Task: estimate the r²SCAN result for a neutral Pt-on-Zr antisite in Zr2PtPdGa2 (P-6m2) (36-atom cell).
Answer: mean outward shift of the defect site's first shell of neighbours -0.071 Å and largest shift of a host atom 0.198 Å

Experimentally, MoNi4 (I4/m) has a volume of 11.66 Å³/atom (diffraction).
Task: estimate the PET-OMat-S (machine-learned potential) result for D1a MoNi4.
Answer: volume 12 Å³/atom

Q: What does PET-OMat-S (machine-learned potential) give for the (010) face of orthorhombic MnFeB2 (Amm2, no. 38) (t_film = 8.7 Å)?
A: The surface energy is 3.2 J/m2.

Task: estimate the r²SCAN result for Bi substituting for As in CaMn2As2 (P-3m1) (1 in 12).
Answer: lattice constant a 4.258 Å, lattice constant c 7.026 Å, mean distance from the doped site to its 4 nearest neighbours 2.773 Å and change in volume per atom 2.418 %

Q: What does optB88-vdW give for a neutral Sr vacancy in Sr2LaSbO6 (P21/c) (40-atom cell, from the pure elements) (remark: doubtful: it includes the strain energy of another functional's geometry)?
A: The formation energy is 9.2 eV.

Task: estimate the GGA-PBEsol result for the (10-10) face of hexagonal BaRh2Sn (P63/mmc, no. 194) (t_film = 7.9 Å) (remark: doubtful).
Answer: density of states within about 0.2 eV of the Fermi level 0.838 states/eV per atom

Task: estimate the HSE result for Sr substituting for Y in YScAl2N4 (R3m) (1 in 4).
Answer: calculated widest gap near the Fermi level 1.205 eV and calculated gap between filled and empty levels 0.000 eV

Task: estimate the LDA result for tetragonal CaRu2BSi2 (P4/mmm, no. 123).
Answer: density of states within about 0.4 eV of the Fermi level 0.325 states/eV per atom

Task: estimate the GGA-PBEsol result for CoNiAs (P-62m).
Answer: density of states within about 0.2 eV of the Fermi level 0.764 states/eV per atom

Task: estimate the r²SCAN+SOC result for triclinic K6Pt3Ge2C16N18 (P1, no. 1) (short dopant–dopant distance) (remark: doubtful: it includes the strain energy of another functional's geometry).
Answer: interaction energy of the pair (negative for attraction) 0.019 eV

Task: estimate the HSE result for triclinic ordered Si2Se0.5S0.5 (P-1, no. 2) (remark: doubtful: it includes the strain energy of another functional's geometry).
Answer: energy of mixing from Si2Se and Si2S in the Cmcm structure -2.458 meV/atom

Q: What does r²SCAN50 give for monoclinic Sr3CoC3PN2 (Pm, no. 6)?
A: The volume is 19 Å³/atom.

Task: estimate the GGA-PBEsol result for the (100) face of tetragonal HfTaAg (P4/nmm, no. 129) (t_film = 13.5 Å).
Answer: surface energy 2.2 J/m2

Q: What does rVV10 give for the point defect Ge_{Sn}^0 in monoclinic SnGeSe3 (P21/c, no. 14) (vs. pure elements, 40 atoms/cell)?
A: The formation energy is 0.5 eV.

Q: What does r²SCAN+rVV10 give for the point defect V_{Sc}^0 (next to 3 C) in rhombohedral Sc8C3N (R-3m, no. 166) (supercell size: 24 atoms)?
A: The density of states within about 0.4 eV of the Fermi level is 0.634 states/eV per atom.

Task: estimate the PET-OMat-S (machine-learned potential) result for the (10-11) face of rhombohedral Ta5Nb2Ni6 (R-3m, no. 166) (t_film = 12.5 Å).
Answer: surface energy 2.6 J/m2

Q: What does mBEEF give for the point defect Pd_{Mg}^0 (14-fold site) in tetragonal Mg3Pd4Al (I4/mmm, no. 139) (vs. pure elements, 32 atoms/cell) (remark: doubtful: it includes the strain energy of another functional's geometry)?
A: The formation energy is 1.0 eV.

Task: estimate the HSE12s result for WMnFeAl (F-43m).
Answer: density of states within about 0.4 eV of the Fermi level 0.155 states/eV per atom

Q: What does HSE give for the (100) surface of CdHg4Se3Te2 (Imm2) (8.9 Å film)?
A: The calculated smallest direct gap is 1.285 eV.

Task: estimate the r²SCAN result for the point defect V_{Hf}^0 in cubic ScHfAl4 (F-43m, no. 216) (vs. pure elements, 48 atoms/cell).
Answer: formation energy 2.6 eV

Q: What does GGA-PBEsol give for a slab model of the (110) surface of SrFeN2 (ca. 9 Å thick, in the ordered crystal's own setting, outermost N sites occupied by P)?
A: The mean distance to the nearest neighbour is 1.983 Å, the height between the outermost atoms is 8.936 Å and the distance from a replaced site to the nearest atom of the rest of the film is 2.071 Å.

Task: estimate the HSE result for cubic Y2AuZn (Fm-3m, no. 225).
Answer: density of states within about 0.2 eV of the Fermi level 0.489 states/eV per atom

Task: estimate the optB88-vdW result for tetragonal ordered Ca2Zn0.5Cd0.5Si (P4/mmm, no. 123).
Answer: calculated band gap 0.0 eV

Task: estimate the PET-OMat-S (machine-learned potential) result for monoclinic ScVO4 (P2/c, no. 13).
Answer: lowest optical phonon at the zone centre (negative if imaginary) 82.26 cm⁻¹